| compound | symmetry | case | theory | remark | result | expt. |
|---|---|---|---|---|---|---|
| strontium magnesium tungstate | P4/mbm | - | GGA-PBE | doubtful | volume 13.2 Å³ per atom | - |
| InSc2YAs4 | I4/mmm | - | LDA | - | calculated band gap 0.00 eV | - |
| willemite-II silicon nitride | - | - | GGA-PBE | - | volume 9.8 Å³ per atom | Si3N4 (P63/m): volume 10.42 Å³/atom (diffraction) |
| Al2Ga3N5 | I-4m2 | - | r²SCAN | - | volume 11.0 Å³ per atom | - |
| RuSbAs | Pmn21 | - | GGA-PBE | - | lowest optical phonon at the zone centre (negative if imaginary) 93.35 cm⁻¹ | - |
| cobalt monoboride | Pnma | +2.4% strain applied along the [010] axis | PET-OMat-S (machine-learned potential) | - | volume 7.9 Å³ per atom | unstrained CoB (Pnma): volume 7.86 Å³/atom (diffraction) |
| MnCu2Br6 | - | 2D form, in-plane εxx = εyy = +1.5% | LDA | - | largest spin moment on one atom 3.227 μB | - |
| BaIn2 | P4/nmm | -1.5% uniaxial strain along [110] | PET-OMAD-S (machine-learned potential) | - | energy relative to the unstrained cell 1.012 meV/atom; uniaxial stress, positive in tension -0.651 GPa | - |